1. RuCoVMg (space group F-43m): r2SCAN V/N 13 A^3/atom
2. BaRh4Se8 (space group C2/m): r2SCAN V/N 21 A^3/atom
3. AuGa (space group Pnma): r2SCAN incompressibility 100 GPa
4. YScSi2O7 (space group C2): r2SCAN m_e* (DOS) 2.1 mₑ, 300 K effective density of conduction-band states N_C 7.4e+19 cm^-3, CB1–CB2 separation 0.36 eV, hole effective mass 2.8 mₑ, hole DOS mass m_dh 4.1 mₑ, effective DOS N_v (T = 300 K) 2.1e+20 cm^-3
5. Pd15Bi4Sb (space group P4/mmm): r2SCAN Sb 5s electron count per atom (filled states) 1.6, barycentre of the filled part of the Sb 5s band referenced to the Fermi energy -10.19 eV, Sb 5p electron count per atom (filled states) 3.1, barycentre of the filled part of the Sb 5p band referenced to the Fermi energy -5.03 eV
6. La6Sb2As3Se (space group C2/m): r2SCAN+rVV10 ε_2^inter(3 eV) 9.0, ε_2^inter(5 eV) 7.7
7. LaAg2Ga (space group Amm2): r2SCAN V_zz(Ga) -2.90 ×10²¹ V/m², quadrupole asymmetry parameter for gallium 0.34, unsigned quadrupole coupling constant (QCC) of Ga 12.0 MHz, highest ν_NQR(Ga) 6.11 MHz
8. Sn2Sr5Te2 (space group Cmce): r2SCAN+rVV10 V_zz(Sn) 22.8 ×10²¹ V/m², quadrupole asymmetry parameter for tin 0.13, V_zz(Te) -2.41 ×10²¹ V/m², quadrupole asymmetry parameter for tellurium 0.24
9. Ti2PtTe6 (space group P-31m): r2SCAN+rVV10 average partial charge on platinum by Bader partitioning -0.37 e, average partial charge on titanium by Bader partitioning 1.50 e, average partial charge on tellurium by Bader partitioning -0.44 e
10. KTeF5 (space group Pbcm): r2SCAN m_e* along c 1.0 mₑ, electron effective mass along the b axis 1.1 mₑ, electron effective mass along [100] 1.1 mₑ
11. NbTiMg (space group P4/nmm): r2SCAN V_zz(Mg) -0.40 ×10²¹ V/m², quadrupole asymmetry parameter for magnesium 0.00, unsigned quadrupole coupling constant (QCC) of Mg 1.93 MHz, highest ν_NQR(Mg) 0.580 MHz, V_zz(Ti) 1.39 ×10²¹ V/m², quadrupole asymmetry parameter for titanium 0.00
12. Ag5MgLa4 (space group P4/mmm): r2SCAN E_form -0.2 eV/atom
13. Au4Ca5 (space group P21/c): r2SCAN computed band-gap energy (incl. SOC) 0.00 eV
14. Cs6SF4 (space group Cmcm): r2SCAN+rVV10 conduction-band effective mass 0.49 mₑ
15. YYbS3 (space group Cmcm): r2SCAN convex hull distance ΔE_hull 43 meV/atom, cohesive energy 5.21 eV/atom, theoretical density 5.34 g/cm3, formation energy E_f calculated with spin–orbit coupling (SOC) -2.224 eV/atom
16. Ni15O16 (space group R-3m): r2SCAN+U mean Ni Bader volume 8.2 Å3, mean O Bader volume 10.3 Å3
17. Ra5Al5Pb (space group P-6m2): r2SCAN ε_2^inter(3 eV) 14, ε_2^inter(5 eV) 3.0
18. ordered Hf0.5Ti0.5O2 (space group I41md): r2SCAN G-modulus 108 GPa, E-modulus 280 GPa, Poisson ratio 0.29, theoretical density 7.00 g/cm3, bulk modulus 223 GPa, universal anisotropy index A^U 1.9 [experimental value: Hf0.5Ti0.5O2 (Pbcn): density 7.21 g/cm³; Hf0.5Ti0.5O2 (columbite-type (alpha-PbO2), disordered cations, Pbcn): bulk modulus 147 GPa (ceramic, 300 K, high-pressure x-ray diffraction)]
19. Sn4CaTe5 (space group I4/mmm): r2SCAN+rVV10 Sn 5s electron count per atom (filled states) 1.9, occupied Sn 5s band center relative to the valence band maximum -6.52 eV, Sn 5p electron count per atom (filled states) 1.9, Te 5s electron count per atom (filled states) 1.8, occupied Te 5s band center relative to the valence band maximum -11.64 eV, Te 5p electron count per atom (filled states) 4.5
20. Sc3Mg13 (space group Amm2): r2SCAN reflectivity for light of wavelength 450 nm 62 %, reflectivity for light of wavelength 550 nm 68 %, reflectivity for light of wavelength 633 nm 70 %, reflectivity for light of wavelength 650 nm 71 %
21. ZnPtSr3 (space group P21/m): r2SCAN bandwidth of hyperbolic dispersion 0.00 eV, mean imaginary dielectric constant ε₂ due to interband transitions at wavelengths of 800 to 2500 nm 21
22. C13H11N3O7 (space group P21): r2SCAN+rVV10 shifted to the HSE06 gap static index of refraction (electronic only) 1.80, high-frequency relative permittivity 3.24, refractive index at a wavelength of 589 nm 1.86, birefringence in the long-wavelength limit 0.310, refractive-index anisotropy at 589 nm 0.349, photon energy hν at the 1 per micron onset of direct absorption 2.98 eV
23. TaZr2Se6 (space group C2/m): r2SCAN+rVV10 plasma energy 2.62 eV, r.m.s. Fermi speed 4.52 ×10⁵ m/s, ρ·λ 34.6 ×10⁻¹⁶ Ω m², smallest principal plasma frequency 0.99 eV, ω_p,max 3.54 eV, resistivity scaling figure of merit ρλ for the best axis 20.7 ×10⁻¹⁶ Ω m²
24. HfNb2Ge2 (space group P4/mbm): r2SCAN mean Hf Bader volume 15.6 Å3, mean Nb Bader volume 16.5 Å3, mean Ge Bader volume 18.8 Å3
25. CoFeZrP2 (space group I-4m2): r2SCAN magnetic moment per atom 0.0 μ_B/atom
26. La2Cu3Ga (space group Pmm2): r2SCAN lanthanum 5d density of states at the Fermi energy per eV per lanthanum atom 0.83, lanthanum 4f density of states at the Fermi energy per eV per lanthanum atom 0.10, copper 3d density of states at the Fermi energy per eV per copper atom 0.070, gallium 4s density of states at the Fermi energy per eV per gallium atom 0.035, gallium 4p density of states at the Fermi energy per eV per gallium atom 0.66
27. LaScGa3 (space group Cmcm): r2SCAN bare Drude plasma energy 2.74 eV, lowest unscreened intraband plasma energy over electric-field directions 1.75 eV, lowest volume plasmon energy E_p 13.43 eV, solar-weighted absorptance of an optically thick sample 49 %, luminous transmittance T_lum for a 10 nm thin film 29 %, bandwidth of hyperbolic dispersion 0.04 eV
28. CuLaCaTeS2 (space group Cmcm): r2SCAN+rVV10 11 component of the elastic stiffness tensor in Voigt notation 121 GPa, 12 component of the elastic stiffness tensor in Voigt notation 28.6 GPa, 13 component of the elastic stiffness tensor in Voigt notation 11.7 GPa, 22 component of the elastic stiffness tensor in Voigt notation 57.2 GPa, 23 component of the elastic stiffness tensor in Voigt notation 27.2 GPa, 33 component of the elastic stiffness tensor in Voigt notation 84.9 GPa
29. AuPt3 (space group Pm-3m): r2SCAN platinum 5d density of states at the Fermi energy per eV per platinum atom 0.99, gold 5d density of states at the Fermi energy per eV per gold atom 0.16
30. C12H32Cl2CuN4O8 (space group P-1): r2SCAN+rVV10 effective DOS N_v (T = 300 K) 8e+20 cm^-3, energy separation to the next valence band of the same spin 1.72 eV, energy separation between the spin-up and spin-down valence-band maxima 1.52 eV
31. GaCuRh2Sc4 (space group R-3m): r2SCAN average partial charge on scandium by Bader partitioning 1.54 e, average partial charge on rhodium by Bader partitioning -1.95 e, average partial charge on copper by Bader partitioning -1.08 e, average partial charge on gallium by Bader partitioning -1.15 e
32. MnWZr (space group Imma): r2SCAN V_zz(Zr) -2.19 ×10²¹ V/m², quadrupole asymmetry parameter for zirconium 0.81, unsigned quadrupole coupling constant (QCC) of Zr 9.32 MHz, highest ν_NQR(Zr) 2.54 MHz, V_zz(W) 9.90 ×10²¹ V/m², quadrupole asymmetry parameter for tungsten 0.41